DFT results

Within DFT (r2SCAN), La2Ru2Al (space group Immm) is found to have a V/N of 21.9 A^3/atom.
HfO2: the (−111) surface of monoclinic HfO2 with 1 O and 4 H added, structure 75f296 was studied in DFT (r2SCAN), where its ΔE vs. initial structure equals -2.62 eV.
Within DFT (r2SCAN), orthorhombic BaF4Mg (space group Cmc21, #36) is found to have a V/N of 14.5 A^3/atom. Measurements on it find a volume of 14.43 Å³/atom (10 K, diffraction).
NC–Si(CH2)–O–Si–H dimers at +1.5% strain was studied in VASP (PBE, half hole), where its N 1s BE shift equals -0.89 eV and its ΔBE(Si 2p, left atom) equals 1.34 eV.
orthorhombic Pb2Y (space group Cmcm, #63) was studied in DFT-PBE, where its crystallographic density Dx equals 9.59 g/cc, its ΔE vs. competing phases equals -23 meV/atom, its cohesive energy Ec equals 3.75 eV per atom and its DOS at EF equals 0.57 per eV per atom.
Within r2SCAN+rVV10, tetragonal HgPt2Sc2 (space group P4mm, #99) is found to have a theoretical electronic band gap of 0.00 eV.
Within DFT (r2SCAN), orthorhombic Br6Cd2Sr (space group Pbcn, #60) is found to have an electron effective mass m* of 0.33 m_e.
Al2O3: α-Al2O3 with 1 C and 1 H added, and 1 Al and 2 O removed, in charge state +2, structure 1e9778 was studied in our DFT code (PBEsol), where its ΔE vs. initial structure equals 0.28 eV.
tetragonal GeLaPt (space group I41md, #109) was studied in r2SCAN+rVV10, where its total magnetic moment per atom equals 0.00 μB/atom.
Within r2SCAN+rVV10, the (10-1) surface of HgTi(AsO4)2 (space group C2/m) is found to have a χ (same functional as the slab calculation) of 5.92 eV and an ionization energy calculated with the slab's functional of 8.65 eV.
Within DFT (r2SCAN), AlGeAsO6 (space group P312) is found to have a total magnetic moment per atom of 0.00 μB/atom.
Within PET-MAD, the (20-21) surface of CaRu3Rh3P4 (space group P-6m2) is found to have a N2 dissociation TS energy from a machine-learning potential on structures it optimized of 1.25 eV, a MLIP molecular adsorption energy of N2 (MLIP-relaxed structures) of -1.26 eV and a dissociative adsorption energy of N2 with fragments on neighboring sites, relaxed and evaluated with a machine-learned potential of -0.02 eV.
Within DFT (r2SCAN), monoclinic Ca3Si4 (space group C2/c, #15) is found to have a ΔE vs. competing phases of 23 meV/atom and a DOS at EF of 0.40 per eV per atom.
Within VASP (PBEsol with hybrid band edges), Ge, doped with 10^19.1 cm⁻³ Ga, grown at 900 °C is found to have a common logarithm of the number of holes per cubic centimeter of 19.10 and a supersaturation expressed as a chemical potential difference of -0.878 eV.
cubic BeCs2GeO4 (space group F-43m, #216) was studied in DFT (r2SCAN), where its V/N equals 15.6 A^3/atom.
The (110) facet of rock-salt ErP was studied in RPBE, where its RPBE energy barrier for dissociative chemisorption of NH3(g) equals 0.00 eV, its dissociation barrier of adsorbed NH3 (RPBE) equals 0.61 eV, its RPBE energy of the NH3 dissociation transition state relative to the gas-phase molecule and clean surface equals -0.22 eV, its RPBE molecular adsorption energy of NH3 equals -0.83 eV and its DFT-RPBE energy of side-by-side NH3 dissociation products equals -1.25 eV.
Within r2SCAN+rVV10, trigonal Cl6Na2Sn (space group P-31m, #162) is found to have a total magnetic moment per atom of 0.00 μB/atom.
The (010) facet of monoclinic AlAsIn2Se3 (space group Cm, #8) was studied in HSE06, with the vacuum from r2SCAN+rVV10, where its ionization energy (HSE06) equals 5.80 eV and its electron affinity χ of the lowest-energy surface calculated with HSE06 equals 4.30 eV.
trigonal BiCl6Cs2Na (space group P-3m1, #164) was studied in r2SCAN+rVV10, where its self-trapping energy EST of a hole equals 0.58 eV and its self-trapped hole level depth equals 1.42 eV.
PrNi2Ge2 (space group I4/mmm) was studied in DFT (r2SCAN), where its crystallographic density Dx equals 7.94 g/cc, its ΔE vs. competing phases equals -47 meV/atom and its DOS at EF equals 0.69 per eV per atom.
Within DFT (r2SCAN), the (010) facet of orthorhombic AcB2Ir3 (space group Cmcm, #63) is found to have a γ_surf of 1.27 J/m^2.
The (11-20) facet of rhombohedral INbO6 (space group R-3, #148) was studied in band alignment in G0W0 (on r2SCAN's bands), where its G0W0 ionization potential equals 9.37 eV and its G0W0 electron affinity of the most stable surface equals 6.01 eV.
kotoite-type B2Cd3O6 was studied in DFT (r2SCAN), where its V/N equals 11.8 A^3/atom. When it is measured, the volume is 11.70 Å³/atom (290 K, diffraction).
CuGaSe2, doped with 10^18 cm⁻³ Na, grown at 575 °C with anion share 1 and copper share 1 was studied in VASP (PBEsol), where its common logarithm of the number of holes per cubic centimeter equals 20.85, its acceptor level EA equals 0.0408 eV and its log₁₀(compensating charge density/cm⁻³) equals 18.56.